With revPBE+D3(BJ), we obtain for a neutral Sb interstitial in Sb4STe5 (P1) (30-atom cell, from the pure elements) (remark: doubtful: it includes the strain energy of another functional's geometry) a defect formation enthalpy ΔH_f of 1.4 eV.
With PBE, we obtain for a neutral Cl-on-Br antisite in Cs2Rb2Cl3Br (Pmm2) (under +0.8% of biaxial strain in the (100) plane ({110} on the underlying tetragonal axes), 32-atom cell) an average nearest-neighbor outward relaxation at the defect site of -0.043 Å and a maximum host-atom displacement of 0.065 Å.
With r²SCAN, we obtain for the (11-20) surface of InAlNSb (P3m1) (3.9 Å film) an E_vac − E_CBM of 3.5 eV.
Calculations on ordered Zr0.5Ti0.5S2(010) (P21/m) (film 7.3 angstroms in thickness) with PBE yield an E_vac − E_CBM of 5.1 eV.
With PBE, we obtain for a neutral missing S atom (VS) (site 1 of 2) in KS (P-62m) (supercell size: 36 atoms) an average nearest-neighbor outward relaxation at the defect site of -0.874 Å and a maximum host-atom displacement of 0.874 Å.
Calculations on a C-for-N substitution (CN) (site 2 of 6) in GaAl2N3 (P3m1) (4.17% C-doped) with PBE0 yield a calculated largest gap near E_F of 3.256 eV and a calculated gap between the highest occupied and lowest unoccupied levels of 0.000 eV. When GaAl2N3 (alloy, P63mc) is measured, the band gap is 4.87 eV (film, optical transmittance and reflectance).
With r²SCAN, we obtain for a neutral missing Al atom (VAl) (site 2 of 2) in Ga2AlSb3 (Pm) (supercell size: 24 atoms) an average nearest-neighbor outward relaxation at the defect site of -0.200 Å and a maximum host-atom displacement of 0.259 Å.
Calculations on Ca3SSe2(11-20) (P-6m2) (film 4.1 angstroms in thickness) with PBE yield an E_surf of 0.5 J/m^2.
Calculations on CoNiGeSi(100) (P21) (film 13.5 angstroms in thickness) with PBE yield an electronic DOS in a window of about ±0.2 eV centered on the Fermi energy of 0.526 states/eV per atom.
Calculations on alpha-quartz SiO2(0001) (P3221) (film 5.5 angstroms in thickness) with r²SCAN yield a calculated band gap E_g of 4.0 eV. As measured, bulk SiO2 (α-quartz, P3121) has a band gap of 8.9 eV.
With PBE+D3(BJ), we obtain for a 2D slab of BiSbS3 (P21/m) (1 ML) an E_vac − E_CBM of 5.1 eV.
Calculations on rock-salt ScN(110) (Fm-3m) (film 11.2 angstroms in thickness) with RPBE (remark: doubtful) yield an electronic DOS in a window of about ±0.2 eV centered on the Fermi energy of 0.048 states/eV per atom.
Calculations on TiNbSiGe (Cm) with PBE yield an electronic DOS in a window of about ±0.2 eV centered on the Fermi energy of 0.459 states/eV per atom and a mean Fermi velocity ⟨v_F⟩ of 4.887 10⁵ m/s.
With r²SCAN, we obtain for an As-for-Ge substitution (AsGe) (site 2 of 5) in ordered Sn0.5Ge0.5 (Imm2) (20% As-doped) a lattice parameter a of 4.449 Å, a b-axis length of 4.378 Å, a c-axis lattice parameter of 30.26 Å, an average nearest-neighbor distance at the 4-coordinate dopant site of 2.695 Å and an atomic volume change ΔΩ/Ω_0 of 2.147 %.
With PW91, we obtain for TiNbN2 (P-6m2) an electronic DOS in a window of about ±0.2 eV centered on the Fermi energy of 0.474 states/eV per atom and a mean Fermi velocity ⟨v_F⟩ of 3.579 10⁵ m/s.
With PBE, we obtain for CdSbS2Cl (Pnma) a lattice parameter a of 9.682 Å, a b-axis length of 3.958 Å, a c-axis lattice parameter of 12.82 Å, a density of 4.513 g/cm³, a mean NN distance of 2.577 Å and an average distance from Cd to its 6 nearest neighbors of 2.721 Å. When it is measured, a = 9.585, c = 12.443 Å (293.15 K, X-ray diffraction, on the paper's own axes).